Within PET-OMAD-S (machine-learned potential), trigonal CaGaSnH (No. 156) (remark: without LO-TO splitting) is found to have a highest Γ-point phonon frequency of 1251 1/cm. Within PBEsol, HfNbC2 (P-6m2) (remark: without LO-TO splitting) is found to have a highest Γ-point phonon frequency of 676 1/cm. hexagonal Be (beryllium) (No. 194) (P = 4.5 GPa) was studied in PET-OMAD-S (machine-learned potential) (remark: without LO-TO splitting), where its highest Γ-point phonon frequency equals 738 1/cm. trigonal YAlN₂ (No. 156) was studied in PET-MAD-S 1.6 (machine-learned potential) (remark: without LO-TO splitting), where its highest Γ-point phonon frequency equals 742 1/cm. tetragonal ordered Sn₀.₅Ge₀.₅Se₂ (No. 82) was studied in PBEsol (remark: without LO-TO splitting), where its highest Γ-point phonon frequency equals 278 1/cm. Within PBEsol, cubic perovskite cesium cadmium fluoride (+1% (001) biaxial strain) (remark: without LO-TO splitting) is found to have a highest Γ-point phonon frequency of 389 1/cm. Within PBEsol, Au2Bi (Fd-3m) (at 6 GPa) (remark: without LO-TO splitting) is found to have a highest Γ-point phonon frequency of 210 1/cm. cubic ordered Cd₀.₂₅Zn₀.₇₅O (No. 215) was studied in PBE+D3(BJ) (remark: without LO-TO splitting), where its highest Γ-point phonon frequency equals 534 1/cm. cubic NiCu₂Al (No. 216) was studied in r²SCAN (remark: without LO-TO splitting), where its highest Γ-point phonon frequency equals 319 1/cm. TaW2 (I4/mmm) was studied in PET-OMAD-S (machine-learned potential) (remark: without LO-TO splitting), where its highest Γ-point phonon frequency equals 197 1/cm. B2 MgAg (Pm-3m) (at 10 GPa) was studied in LDA (remark: without LO-TO splitting), where its highest Γ-point phonon frequency equals 259 1/cm. B3 beryllium selenide was studied in PBE (remark: without LO-TO splitting), where its highest Γ-point phonon frequency equals 494 1/cm. In the lab, BeSe (F-43m) shows a highest zone-centre phonon of 501 cm⁻¹ (film, Raman scattering). delta′-NbN (P63/mmc) (+1% biaxial strain in the (0001) plane) was studied in PBEsol (remark: without LO-TO splitting), where its highest Γ-point phonon frequency equals 652 1/cm. InAlN2 (P3m1) was studied in PBEsol (remark: without LO-TO splitting), where its highest Γ-point phonon frequency equals 707 1/cm. tetragonal W₂RuAl₅ (No. 123) was studied in PBEsol (remark: without LO-TO splitting), where its highest Γ-point phonon frequency equals 377 1/cm. chalcopyrite CdGeP2 (I-42d) was studied in PBEsol (remark: without LO-TO splitting), where its highest Γ-point phonon frequency equals 377 1/cm.